First-principles data

According to HSE, CeOTe (F-43m) has a computed VBM–CBM gap of 1.49 eV. According to GW (G0W0@PBE), BAlP2 (P3m1) has a computed VBM–CBM gap of 1.20 eV. At the rSCAN level, PdSi (P213) shows a computed VBM–CBM gap of 0.00 eV. As measured, PdSi (B31, Pnma) has a band gap of 0 eV (a metal, no gap). According to GGA-PBE, Ga2AlN3 (gallium aluminum nitride) (P3m1) (P3m1 order with 17% unlike pairs) has a computed VBM–CBM gap of 2.43 eV. Measurements on Ga2AlN3 (alloy, P63mc) find a band gap of 4.09 eV (film, photoluminescence peak). According to LDA, intermetallic RuPdAl2 (P4/mmm) (on the lattice of RuNiAl2) has a computed VBM–CBM gap of 0.00 eV. At the HSE06@PBE level, wurtzite BP (P63mc) (at 7.5 GPa) shows a computed VBM–CBM gap of 1.39 eV. In experiments on BP (zinc blende, F-43m) at ambient pressure, the band gap is 2.0 eV. At the r²SCAN+D3(BJ) level, Rb2CdF2Cl2 (P4/mmm) (on the lattice of K2CdF2Cl2) shows a computed VBM–CBM gap of 4.09 eV. At the GGA-PBE level, Fe7Si4 (P-6m2) (on the lattice of Fe7Ge4) shows a computed VBM–CBM gap of 0.00 eV. At the RPBE level, stannite-type copper zinc tin sulphide (+2.4% biaxial strain in the (100) plane, other dimensions held) shows a computed VBM–CBM gap of 0.00 eV. According to PBE+D3(BJ), InSbSeTe2 (Cm) has a computed VBM–CBM gap of 0.00 eV. According to vdW-DF2, hexagonal lanthanum tribromide (-2.4% biaxial strain in the (0001) plane) has a computed VBM–CBM gap of 2.63 eV. Measurements on unstrained LaBr3 (P63/m) find a band gap of 5.9 eV. According to AM05, Rb4GaVF12 (rubidium gallium vanadium fluoride) (P-3m1) has a computed VBM–CBM gap of 1.17 eV. According to GGA-PBE, WNb3S7Se (P3m1) has a computed VBM–CBM gap of 0.00 eV. According to HSE, B3 magnesium monosulfide has a computed VBM–CBM gap of 4.56 eV. At the r²SCAN level, WReS4 (tungsten rhenium sulfide) (P-6m2) shows a computed VBM–CBM gap of 0.00 eV. At the HSE06@PBE level, ordered BiI0.5Br0.5 (Cm) shows a computed VBM–CBM gap of 0.82 eV. As measured, BiI0.5Br0.5 (alloy, C2/m) has a band gap of 0.1 eV (77 K, laser ARPES on cleaved). At the PBE+D3 level, Si2GeO6 (C2) (+2.4% biaxial strain in the (001) plane) shows a computed VBM–CBM gap of 4.49 eV. According to HSE, SbSe2 (C2/c) (remark: doubtful: the step to a band edge, which was taken from another method's bands, may not hold here) has a computed VBM–CBM gap of 0.64 eV. At the LDA level, yttrium orthoniobate (Cmmm) (at 6 GPa) shows a computed VBM–CBM gap of 2.31 eV. Experiment gives YNbO4 (C2/c) at ambient pressure an optical gap of 4.3 eV (luminescence excitation spectrum). At the GGA-PBE level, LaLuY2O6 (lanthanum lutetium yttrium oxide) (P3m1) (-0.75% biaxial strain in the (0001) plane) shows a computed VBM–CBM gap of 3.92 eV. According to HSEsol, CuAu-ordered In0.5Ga0.5Sb (P-4m2) (-1.5% biaxial strain in the (110) plane) (remark: doubtful: the step to a band edge, which was taken from another method's bands, may not hold here) has a computed VBM–CBM gap of 0.00 eV. In experiments on unstrained In0.5Ga0.5Sb (alloy, F-43m), the band gap is 0.34 eV. At the HSE06@PBE level, AlB7N8 (P-6m2) (at 3 GPa) shows a computed VBM–CBM gap of 3.75 eV. According to LDA, Ga2BAs3 (Imm2) has a computed VBM–CBM gap of 0.50 eV. At the GGA-PBEsol level, α-Ga2O3 (R-3c) (+1.2% biaxial strain in the (0001) plane) shows a computed VBM–CBM gap of 2.49 eV. Experiment gives unstrained Ga2O3 (α, corundum, R-3c) a band gap of 5.1 eV.